DFT results

DFT (r2SCAN) run on Ta [Im-3m], -1.5% biaxial strain in the (001) plane finished: V/N = 18 Å³/atom [experiment: unstrained Ta (Im-3m): volume 18.06 Å³/atom (diffraction)]
DFT (r2SCAN) run on In [I4/mmm], at 0.5 GPa finished: phonon-limited basal-plane resistivity at room temperature = 9.371 μΩ·cm, phonon-limited electrical resistivity ρ_c at room temperature = 9.888 μΩ·cm, electron-phonon coupling parameter = 1.158, electron mean free path λ (300 K) = 7.808 nm [experiment: In (I4/mmm) at ambient pressure: resistivity 8.33 μΩ cm (in the basal plane, 298 K), electron–phonon coupling constant 0.805 (inversion of superconducting tunnelling spectra); In (tetragonal, I4/mmm) at ambient pressure: resistivity 8 μΩ cm (single crystal, along c, 298 K)]
DFT (PBEsol) run on Li3Ga2 [R-3m] finished: DOS within ~0.2 eV of E_F = 0.185 states/eV per atom, isotropically averaged Drude plasma energy = 5.658 eV, unscreened plasma energy in the basal plane = 5.867 eV, unscreened plasma frequency along c = 5.215 eV, bulk resistivity × MFP, directional mean = 15.26 10⁻¹⁶ Ω m², in-plane ρλ product = 14.18 10⁻¹⁶ Ω m²
rSCAN run on Zn3CdO4 [Pm-3m, no. 221] (remark: doubtful: it includes the strain energy of another functional's geometry) finished: heat of formation = -1.4 eV atom⁻¹